{"formula": "OsSe2", "sg": "Pa-3", "xc": "revTPSS", "lattice constant a [Å]": 5.953, "observed": "a = 5.93 Å (C2 (pyrite type))"}
{"formula": "hexagonal La2O3", "sg": "P-3m1", "xc": "vdW-DF-cx", "formation energy [eV/atom]": -3.54, "observed": "formation enthalpy = -1793.7 kJ/mol (A-type, 298 K)"}
{"formula": "rock-salt RbCl", "sg": "Fm-3m", "xc": "revPBE+D3", "volume [Å³/atom]": 37.0, "observed": "volume = 35.60 Å³/atom (diffraction)"}
{"formula": "ZnAl2O4 spinel", "sg": "Fd-3m", "xc": "r2SCAN0", "static dielectric constant": 8.2, "observed": "static permittivity = 8.5 (spinel, ceramic, microwave frequency)"}
{"formula": "rhombohedral titanium trifluoride", "xc": "r2SCANh", "volume [Å³/atom]": 14.2, "observed": "volume = 14.53 Å³/atom (diffraction)"}
{"formula": "β-lithium aluminide", "xc": "MS2", "volume [Å³/atom]": 15.7}
{"formula": "Ca₁₀Ge₁₆B₆O₅₁", "sg": "#32", "xc": "optB88-vdW", "formation energy [eV/atom]": -2.43}
{"formula": "Li2MoO3(TeO3)", "sg": "P21/c", "case": "on the r2SCAN structure", "xc": "evGW0", "theoretical band gap [eV]": 5.55}
{"formula": "Pt₃Ta", "sg": "#11", "xc": "HSE06+D3", "lattice constant a [Å]": 4.825, "lattice constant b [Å]": 5.478, "lattice constant c [Å]": 9.181, "cell angle β [degrees]": 100.72}
{"formula": "Ni₃TeO₆ (nickel orthotellurate)", "sg": "#146", "xc": "LAK", "lattice constant a [Å]": 5.157, "lattice constant c [Å]": 13.889, "observed": "a = 5.103, c = 13.755 Å (diffraction)"}
{"formula": "YAlO3", "sg": "Pnma", "xc": "vdW-DF2", "elastic constant C33 [GPa]": 345, "elastic constant C44 [GPa]": 127, "elastic constant C66 [GPa]": 149}
{"formula": "β-pyrochlore Os₂RbO₆", "xc": "r2SCAN+D4", "spin moment of Os [μB]": 0.65}